- monoclinic N2S3O (space group Cc), pressurized to 8 GPa: r²SCAN+D3(BJ) volume 14.0 Å³/atom
- rhombohedral MgInGaO4 (space group R3m), biaxially strained by -1% in the (0001) plane: DFT-PBEsol energy relative to the unstrained cell 2.322 meV/atom, mean in-plane stress, positive in tension -2.855 GPa
- orthorhombic dipotassium oxide (K2O) (space group Pnma): optB88-vdW volume 19.8 Å³/atom; vs measured: K2O (Fm-3m): volume 22.22 Å³/atom (diffraction)
- rocksalt titanium nitride: LDA (VWN) density of states within about 0.4 eV of the Fermi level 0.425 states/eV per atom
- NiAs-type IrSn (space group P63/mmc), biaxially strained by +1% in the (11-20) plane: DFT-PBEsol (remark: without LO-TO splitting) top optical phonon 174 cm-1
- monoclinic Y2Fe2CSi2 (space group C2/m), pressurized to 1.5 GPa: DFT (LDA) density of states within about 0.2 eV of the Fermi level 0.463 states/eV per atom
- Y2W2O9 (space group P-1): DFT-r2SCAN computed band gap 3.40 eV
- monoclinic yttrium(III) selenide (Y2Se3) (space group P21/m), in the Bi2Se3 lattice: vdW-DF3-opt1 computed smallest direct gap 1.542 eV
- orthorhombic RuPtO4 (space group Cmmm), biaxially strained by -2.4% in the (001) plane: DFT-HSE06 energy relative to the unstrained cell 18.50 meV/atom, mean in-plane stress, positive in tension -12.23 GPa
- LaHfBiO6 (space group P312): DD-r²SCANH+SOC computed smallest direct gap 4.659 eV
- Heusler TiCo2Al (space group Fm-3m), +2% uniaxial strain along [110], other dimensions held: EAM (force field) (remark: without LO-TO splitting) top optical phonon 269 cm-1
- tetragonal TaCoIr2 (space group I-4m2): DFT-HSE06 lowest optical phonon at the zone centre (negative if imaginary) 88.32 cm⁻¹
- tetragonal SrCu2SiAs (space group I4mm): DFT-PBEsol volume 17.4 Å³/atom
- tetragonal Ba2InO3F (space group P4/nmm), biaxially strained by -2% in the (001) plane: evGW@r²SCAN computed smallest direct gap 5.353 eV
- MgNiSc2 (space group P4/mmm): DFT-r2SCAN density 3.820 g/cm³, mean distance to the nearest neighbour 2.902 Å, mean distance from Mg to its 8 nearest neighbours 2.902 Å, mean distance from Ni to its 8 nearest neighbours 2.902 Å
- MgIn3O (space group Pm-3m): MACE-MPA-0 (machine-learned potential) highest zone-centre vibration of the computed cell 248.7 cm⁻¹